crystal & space group & system & functional & remark & result & experiment \\
\hline
Cu3Au-type Cu3Pt & - & substitutional Ca impurity at the Pt site (Ca_Pt), 1 of 8 replaced & PBEsol & - & a 3.695 angstrom; average distance from the impurity site to the 12 nearest atoms 2.688 angstrom; relative change in mean atomic volume 2.349 % & - \\
anatase (TiO2) & - & - & r2SCAN & - & a 3.786 angstrom; unit-cell edge length c 9.590 angstrom; mass density 3.858 g cm⁻³; average nearest-neighbor distance 1.937 angstrom; minimum nearest-neighbour distance 1.937 angstrom & a = 3.785, c = 9.514 Å (anatase), density = 3.89 g/cm³ (anatase) \\
Na2AuCoO4 & Amm2 & Cl substituting for O (5-fold site), 1 in 16 & HSE06 & not the ground state & a 5.711 angstrom; cell length b 3.859 angstrom; unit-cell edge length c 11.13 angstrom; average distance from the impurity site to the 2 nearest atoms 2.439 angstrom; relative change in mean atomic volume 5.765 % & - \\
NiCoZr2 & #11 & substitutional Al impurity at the Co site (Al_Co), with 25% aluminum & r2SCAN & - & a 5.364 angstrom; cell length b 4.102 angstrom; unit-cell edge length c 6.506 angstrom; average distance from the impurity site to the 9 nearest atoms 2.785 angstrom; relative change in mean atomic volume 3.201 % & - \\
NbTiCN & #12 & - & r2SCAN & - & a 9.785 angstrom; cell length b 4.358 angstrom; unit-cell edge length c 8.759 angstrom; mass density 6.633 g cm⁻³; average nearest-neighbor distance 2.133 angstrom; β angle of the conventional unit cell 116.6 ° & - \\
Hf2SnGeO8 & Cmm2 & Cl substituting for O (site 4 of 4), 1 in 32 & r2SCAN & - & a 6.789 angstrom; cell length b 6.653 angstrom; unit-cell edge length c 6.340 angstrom; average distance from the impurity site to the 3 nearest atoms 2.428 angstrom; relative change in mean atomic volume 2.746 % & - \\
VSe2 & #187 & - & rVV10 & - & a 3.385 angstrom; unit-cell edge length c 25.23 angstrom & - \\
YbH2O2Cl & #11 & - & r2SCAN & - & a 6.173 angstrom; cell length b 3.552 angstrom; unit-cell edge length c 6.619 angstrom; β angle of the conventional unit cell 105.5 ° & a = 6.173, b = 3.526, c = 6.541 Å (single crystal, 141 K, single-crystal X-ray diffraction, on the paper's own axes) \\